| Formula | Space group | System | Method | Remark | Result | measured |
|---|---|---|---|---|---|---|
| RaMgSbH | P3m1 | - | DFT-PBEsol | - | m$_h$* (harmonic average over directions) 0.598 m0; polycrystalline shear modulus in the Voigt-Reuss-Hill approximation 24.34 GPa; modulus of elasticity (Hill average) 59.39 GPa; elastic tensor component C$_{11}$ 85.51 GPa; elastic tensor component C$_{12}$ 28.52 GPa | - |
| CdNi$_2$Ga | P4/mmm | - | SevenNet-l3i5 (machine-learned potential) | - | polycrystalline shear modulus in the Voigt-Reuss-Hill approximation 34.75 GPa; modulus of elasticity (Hill average) 95.88 GPa; elastic tensor component C$_{11}$ 166.9 GPa; elastic tensor component C$_{12}$ 115.8 GPa; elastic tensor component C$_{13}$ 115.7 GPa; elastic tensor component C$_{33}$ 165.8 GPa | - |
| ordered Sr$_{0.25}$Ca$_{0.75}$O | Pm-3m | - | EV93 | - | theoretical VBM–CBM gap 3.75 eV | - |
| BaMgAu$_2$ | R-3m | - | PET-OMat-S (machine-learned potential) | - | polycrystalline shear modulus in the Voigt-Reuss-Hill approximation 19.77 GPa; modulus of elasticity (Hill average) 51.18 GPa; elastic tensor component C$_{11}$ 79.17 GPa; elastic tensor component C$_{12}$ 35.36 GPa; elastic tensor component C$_{13}$ 23.90 GPa; elastic tensor component C$_{33}$ 57.43 GPa | - |
| BaCuInSn | R3m | - | DFT-r2SCAN | - | density of states within about 0.2 eV of the Fermi energy 0.429 states/eV per atom; ⟨v$_F$⟩ 4.330 10⁵ m/s; ħω_p (directional average) 3.175 eV; intraband plasma frequency ω$_p$ (E ∥ ab) 3.625 eV; Drude ħω_p (c-axis component) 1.992 eV; directionally averaged resistivity–mean free path product 29.89 10⁻¹⁶ Ω m² | - |
| Cd3Zn2SeTe4 | I-4m2 | - | SG4 | - | θ$_D$^el 180.1 K | - |
| SnSi$_2$P$_3$ | P1 | - | DFT-r2SCAN | doubtful: it includes the strain energy of another functional's geometry | SnP–SiP mixing energy (R3m endmembers as reference) 23.16 meV/atom | - |
| Al$_2$BP$_2$As | I-4m2 | uniaxially strained by +1% along [100] | DFT-r2SCAN | - | V/N 18.2 Å3/atom | - |
| Mg2SnZn2Te5 | Imm2 | on the lattice of Cd2SnZn2Te5 | DSH | - | theoretical VBM–CBM gap 1.73 eV | - |
| MgYNS | P4/mmm | - | DFT-PBEsol | - | lowest optical-branch frequency at the BZ center (negative for an imaginary mode) -236.2 cm^-1 | - |
| Sr2CaCu | P4mm | - | r2SCAN+rVV10 | - | V/N 36.2 Å3/atom | - |
| rhombohedral cadmium metastannate | - | +1.2% equibiaxial strain in (10-10) | RS-DDH | - | theoretical VBM–CBM gap 3.23 eV | unstrained CdSnO3 (ilmenite, R-3): band gap = 3.07 eV |
| Ba$_3$Sr$_3$P$_3$ICl$_2$ | Cm | - | DFT-HSE06 | doubtful: it includes the strain energy of another functional's geometry | BaSrPCl–BaSrPI mixing energy (R3m endmembers as reference) 13.98 meV/atom | - |
| YTiBr2Cl4 | P1 | - | HSE06+D3(BJ) | - | formation energy -2.16 eV atom⁻¹ | - |
| TaNbVSi$_6$ | P2 | - | PET-MAD-S 1.6 (machine-learned potential) | - | incompressibility 168 GPa | - |
| HfPdAl$_2$ | P4/mmm | lattice parameters set to HfPdGa$_2$ values | DFT-PBEsol | - | basal-plane ρλ 11.88 10⁻¹⁶ Ω m²; product of resistivity and electron mean free path along the c direction 11.86 10⁻¹⁶ Ω m² | - |
| ordered InP$_{0.5}$Sb$_{0.5}$ | C2/m | - | HSE12s | without LO-TO splitting | highest Γ-point phonon frequency 183 cm^-1 | - |
| indium(I) chloride | Cmcm | - | rev-vdW-DF2 | - | lowest optical-branch frequency at the BZ center (negative for an imaginary mode) 28.34 cm^-1 | - |
| SrNiBr$_6$ | R-3m | - | DFT-PBEsol | - | density of states within about 0.2 eV of the Fermi energy 0.286 states/eV per atom; polycrystalline shear modulus in the Voigt-Reuss-Hill approximation 9.27 GPa; modulus of elasticity (Hill average) 23.46 GPa; elastic tensor component C$_{11}$ 18.17 GPa; elastic tensor component C$_{12}$ 7.93 GPa; elastic tensor component C$_{13}$ 19.83 GPa | - |
| SrLiBi | P6$_3$/mmc | - | DFT-HSE06 | - | V/N 29.5 Å3/atom | - |
| CaZn4S4Se | R3m | - | PET-OMAD-S+D3(BJ) (machine-learned potential) | - | formation energy -0.99 eV atom⁻¹ | - |
| CaScSeS | R3m | - | DFT-PBEsol | - | density of states within about 0.2 eV of the Fermi energy 0.428 states/eV per atom; ⟨v$_F$⟩ 4.974 10⁵ m/s; polycrystalline shear modulus in the Voigt-Reuss-Hill approximation 50.04 GPa; modulus of elasticity (Hill average) 123.1 GPa; elastic tensor component C$_{11}$ 138.2 GPa; elastic tensor component C$_{12}$ 36.23 GPa | - |
| Cd$_2$HgSe$_3$ | Cc | +0.75% equibiaxial strain in (001) | MACE-MPA-0 (machine-learned potential) | - | ΔE vs. the undeformed cell 0.740 meV/atom; direction-averaged in-plane stress σ$_{ip}$ (positive for tension) 0.516 GPa | - |
| LiAlO2 | I41/amd | - | PET-OMat-S (machine-learned potential) | - | V/N 8.0 Å3/atom | LiAlO2 (P41212): volume = 10.43 Å³/atom (345 K, diffraction) |
| TiWCu2Ge4 | P4mm | - | DFT-PBEsol | - | lowest optical-branch frequency at the BZ center (negative for an imaginary mode) 88.80 cm^-1 | - |
| ZrNi$_4$Au | F-43m | - | DFT-HSE06 | without LO-TO splitting | highest Γ-point phonon frequency 365 cm^-1 | - |
| Mg2ScSn | P4/mmm | - | PET-OMAD-S (machine-learned potential) | - | lowest optical-branch frequency at the BZ center (negative for an imaginary mode) 145.5 cm^-1 | - |
| InAl5N4P2 | R3 | - | DFT-HSE06 | - | theoretical VBM–CBM gap 2.21 eV | - |
| NaInS$_2$ | C2 | - | DFT-HSE06 | - | theoretical VBM–CBM gap 2.73 eV | NaInS2 (R-3m): band gap = 2.3 eV |
| SrGeAs2O8 | C2/m | - | RPA@r2SCAN | - | formation energy -1.97 eV atom⁻¹ | - |
| Ca$_6$HfSe$_8$ | Fm-3m | - | MACE-MPA-0 (machine-learned potential) | - | incompressibility 42 GPa | - |
| MoNb$_2$CN$_2$ | I4/mmm | - | LAK | - | density of states within about 0.2 eV of the Fermi energy 0.539 states/eV per atom | - |